DFT results

Formula & Symmetry & Case & experiment & Method & Remark & Result \\
\hline
orthorhombic Pb2GeTe3 & Immm & - & - & SOGGA & - & E_f -0.2 eV atom⁻¹ \\
trigonal Bi2Ti3ScP2 & P3m1 & P3m1 site ordering, fraction of unlike pairs = 26% & - & hybrid DFT (HSE06) & doubtful: a label or description may not fit the structure that was computed & electronic density of states near the Fermi level (within about 0.4 eV) 0.463 states/eV per atom \\
trigonal TeS2 (tellurium disulfide) & P-3m1 & - & - & rev-vdW-DF2 & - & E_f -0.1 eV atom⁻¹ \\
orthorhombic SnFeAg2S4 & Fmm2 & - & - & DFT (LDA) & - & maximum local spin moment 2.884 μ_B \\
trigonal Al2Cr3ZrC2 & P3m1 & - & - & DFT (r2SCAN) & - & K_0 174 GPa \\
tetragonal Ag4Au4Ge & I4/mmm & - & - & OFR2 & doubtful: it includes the strain energy of another functional's geometry & E_f 0.0 eV atom⁻¹ \\
rhombohedral CB4Cl6O & R3m & [0001], [11-20] shear strain component = +3% & - & PBEsol+D3(BJ) & doubtful & directional harmonic mean hole mass ⟨1/m_h*⟩⁻¹ 4.188 m_0 \\
tetragonal Nb7Ge & I4/mmm & -1.5% axial strain in the [110] direction & - & PET-OMat-S (machine-learned potential) & - & cell volume per atom 18 A^3/atom \\
tetragonal PbGeSi4N8 & I-4 & - & - & hybrid DFT (HSE06) & - & computed minimum direct band gap 3.617 eV; directional harmonic mean hole mass ⟨1/m_h*⟩⁻¹ 1.438 m_0 \\
tetragonal CHN & I4mm & at 0.5 GPa & CHN (phase I (tetragonal, high-temperature), I4mm) at ambient pressure: a = 4.63, c = 4.34 Å (diffraction) & HSE06+D3 & - & a 4.284 Å; unit-cell edge length c 4.234 Å; crystal density 1.155 g/cc; average nearest-neighbor distance 1.105 Å; shortest center-to-vertex distance in the C coordination polyhedron 1.083 Å; d_max from C to its first coordination shell 1.149 Å \\
orthorhombic Ni4Fe5Si3 & Imm2 & Imm2 site ordering, fraction of unlike pairs = 50% & - & DFT-PBEsol & - & E_f -0.4 eV atom⁻¹ \\
triclinic Cd6Zn3MgS2Te8 & P1 & - & - & mBJ & - & computed minimum direct band gap 1.800 eV \\
rhombohedral Co4P4Se3S & R3 & constrained to the Rh4P4Se3S lattice & - & GW (G0W0 from PBEsol) & - & computed minimum direct band gap 1.412 eV \\
rhombohedral AuMnF6 & R-3 & - & - & DFT (LDA) & - & electronic density of states near the Fermi level (within about 0.2 eV) 0.645 states/eV per atom; DOS spin polarization near E_F 98.16 %; maximum local spin moment 2.396 μ_B \\
tetragonal Al2NaKGe2 & P4mm & at 8 GPa & - & DFT (r2SCAN) & without LO-TO splitting & highest phonon wavenumber at q = 0 (without LO–TO splitting) 376 cm-1 \\
alpha-CF4 & C2/c & at 2 GPa & CF4 (C2/c) at ambient pressure: volume = 13.32 Å³/atom (diffraction) & rVV10 & - & cell volume per atom 11 A^3/atom \\
triclinic C14H16Cl2N2O6 & P-1 & biaxially strained by -1.2% in the (100) plane & unstrained C14H16Cl2N2O6 (P-1): volume = 9.91 Å³/atom (180 K, diffraction) & r²SCAN+D3(BJ) & - & cell volume per atom 9 A^3/atom \\
PbNa2GeO4 & I222 & - & - & DFT (r2SCAN) & - & cell volume per atom 14 A^3/atom \\
Zr2Hf2PtSe10 & P3m1 & - & - & DFT (r2SCAN) & - & computed minimum direct band gap 1.123 eV \\
tetragonal Rh2USi2 & I4/mmm & - & ordered moment = 1.95 μB (ThCr2Si2 type, for U) & AM05 & - & electronic density of states near the Fermi level (within about 0.4 eV) 1.520 states/eV per atom; maximum local spin moment 1.561 μ_B \\
211 MAX phase AlTa2C & - & at 5 GPa & AlTa2C (211 MAX phase, P63/mmc) at ambient pressure: band gap = 0 eV (a metal, no gap) & r²SCAN+SOC & - & computed E_gap 0.0 eV \\
Ni3In2Te2 & C2/m & +1% biaxial strain in the (100) plane & - & TM & - & electronic density of states near the Fermi level (within about 0.2 eV) 0.500 states/eV per atom \\
rhombohedral AgAlS2 (silver aluminium sulfide) & R-3m & - & - & WC & doubtful: it includes the strain energy of another functional's geometry & E_f -0.8 eV atom⁻¹ \\
monoclinic LiNiO2 (lithium nickelate) & C2/c & - & - & DFT (r2SCAN) & - & maximum local spin moment 0.848 μ_B \\
tetragonal AlMg3Pd4 & P4/mmm & P4/mmm site ordering, fraction of unlike pairs = 50% & - & DFT-PBEsol & - & electronic density of states near the Fermi level (within about 0.4 eV) 0.363 states/eV per atom; total energy with respect to the Im-3m-ordered phase -4.988 meV per atom \\
MnAu5 & Pmmn & - & - & DFT-PBEsol & - & d_max from Mn to its first coordination shell 2.947 Å \\
cubic RhMoTi2 & Fm-3m & - & - & PET-OMat-S (machine-learned potential) & - & lowest Γ-point phonon frequency excluding acoustic modes (imaginary reported as negative) 192.1 cm-1 \\
tetragonal Ga2Co2Yb & I4/mmm & biaxially strained by -3% in the (001) plane & - & MN12-SX & - & electronic density of states near the Fermi level (within about 0.2 eV) 0.529 states/eV per atom \\
Ge3Si3N8 & R3 & +3% uniaxial strain along [0001] & - & GLLB-SC & - & computed E_gap 4.5 eV \\
hexagonal AuAgAl2O4 & P-6m2 & - & - & SevenNet-l3i5 (machine-learned potential) & without LO-TO splitting & highest phonon wavenumber at q = 0 (without LO–TO splitting) 668 cm-1 \\
monoclinic SnZrCu4O6 & Cm & - & - & evGW0@r²SCAN & - & computed minimum direct band gap 0.899 eV \\
tetragonal CO2 (carbon dioxide) & P4_2/mnm & at 1 GPa & - & DFT (LDA) & - & lowest Γ-point phonon frequency excluding acoustic modes (imaginary reported as negative) 143.2 cm-1 \\